MgNSr3 (R-3m), F_N defect, on 1 of 7 sublattice sites by r2SCAN+D4 → density of states N(E) averaged over approximately E_F ± 0.4 eV 0.693 states/eV per atom
CaSi3 (I4/mmm) by DFT-HSE06 → density of states N(E) averaged over approximately E_F ± 0.4 eV 0.281 states/eV per atom
BiLa2S (R-3m), Ba_La defect, on 1 of 14 sublattice sites by HISS → density of states N(E) averaged over approximately E_F ± 0.4 eV 0.348 states/eV per atom
AlCu2Ti (P4mm) by TM → density of states N(E) averaged over approximately E_F ± 0.4 eV 0.457 states/eV per atom
L12 Ag3In by PBEsol+SOC → density of states N(E) averaged over approximately E_F ± 0.4 eV 0.313 states/eV per atom
Ir2PdSc4Zn (R-3m), Ag_Zn defect, on 1 of 4 sublattice sites by BEEF-vdW → density of states N(E) averaged over approximately E_F ± 0.4 eV 0.596 states/eV per atom
AgCuPd4Sc6 (I4/mmm) by TM → density of states N(E) averaged over approximately E_F ± 0.4 eV 0.744 states/eV per atom
AgTaS3 (Cmcm), Mg substituting for Ag, 1 in 6 by DFT-r2SCAN → density of states N(E) averaged over approximately E_F ± 0.4 eV 0.146 states/eV per atom
Al6FeY2 (Fm-3m) by WC (remark: doubtful) → density of states N(E) averaged over approximately E_F ± 0.4 eV 0.510 states/eV per atom, spin polarisation near the Fermi level -23.44 %, maximum local spin moment 0.836 Bohr magnetons
Heusler Co2GeMn, Nb_Mn defect, on 1 of 8 sublattice sites by DFT-PBEsol → density of states N(E) averaged over approximately E_F ± 0.4 eV 0.442 states/eV per atom, spin polarisation near the Fermi level 29.65 %, total spin magnetic moment of the cell 38 Bohr magnetons, maximum local spin moment 3.096 Bohr magnetons
AlAu2Ca (P63/mmc), Ni_Au defect, 25% Ni doping by DFT-r2SCAN → density of states N(E) averaged over approximately E_F ± 0.4 eV 0.462 states/eV per atom
Ge4Ir3La2Rh (P-4m2) by DFT-PBEsol → density of states N(E) averaged over approximately E_F ± 0.4 eV 0.551 states/eV per atom
As2In4NP (P-42m) by N12 → density of states N(E) averaged over approximately E_F ± 0.4 eV 0.171 states/eV per atom
In2NiRh4Zn (P4/mmm) by DFT-PBEsol → density of states N(E) averaged over approximately E_F ± 0.4 eV 0.739 states/eV per atom, spin polarisation near the Fermi level -34.88 %, G_VRH 66.52 GPa, Hill Young's modulus E_H 179.1 GPa, elastic stiffness c11 310.8 GPa, elastic stiffness c12 99.91 GPa
CoCu3Ti4 (I4mm), neutral Ti_Cu defect (next to 4 Co, 4 Cu and 6 Ti), 32-atom simulation cell by GAM → density of states N(E) averaged over approximately E_F ± 0.4 eV 0.999 states/eV per atom
MoSe3TeTi (P3m1), S_Se defect (site 2 of 3), on 1 of 12 sublattice sites by optB88-vdW → density of states N(E) averaged over approximately E_F ± 0.4 eV 0.383 states/eV per atom
BaPPd (P-6m2), neutral Vac_Pd defect, 24-atom simulation cell by HLE17 (remark: doubtful) → density of states N(E) averaged over approximately E_F ± 0.4 eV 0.492 states/eV per atom
Ni3Pt4W2 (C2/m) by rVV10 → density of states N(E) averaged over approximately E_F ± 0.4 eV 0.567 states/eV per atom
PRhTa (Pnma), S_P defect, on 1 of 8 sublattice sites by DFT-HSE06 → density of states N(E) averaged over approximately E_F ± 0.4 eV 0.387 states/eV per atom
CrF6Na (R-3) by DFT-r2SCAN → density of states N(E) averaged over approximately E_F ± 0.4 eV 0.519 states/eV per atom, spin polarisation near the Fermi level 100 %, maximum local spin moment 1.121 Bohr magnetons
O4V2Zn (I41/amd) by OFR2 → density of states N(E) averaged over approximately E_F ± 0.4 eV 0.483 states/eV per atom, maximum local spin moment 1.631 Bohr magnetons [experiment: ordered moment 0.65 μB (for V, 1.8 K, neutron powder diffraction)]
Fe2MnNi3 (P4/mmm), Cu_Ni defect (site 3 of 4), 16.7% Cu doping by HSE12s (remark: doubtful: the run may have ended in a false, metastable or unconverged electronic or spin state) → density of states N(E) averaged over approximately E_F ± 0.4 eV 0.363 states/eV per atom, spin polarisation near the Fermi level -51.47 %, total spin magnetic moment of the cell 25.02 Bohr magnetons
Mn2Ge (P63/mmc) by WC → density of states N(E) averaged over approximately E_F ± 0.4 eV 0.919 states/eV per atom, spin polarisation near the Fermi level -20.55 %, maximum local spin moment 2.589 Bohr magnetons
Mn2Si2Y (I4/mmm), Fe_Mn defect, on 1 of 10 sublattice sites by DFT-PBEsol → density of states N(E) averaged over approximately E_F ± 0.4 eV 0.605 states/eV per atom, spin polarisation near the Fermi level -12.49 %, total spin magnetic moment of the cell 16.69 Bohr magnetons, maximum local spin moment 1.825 Bohr magnetons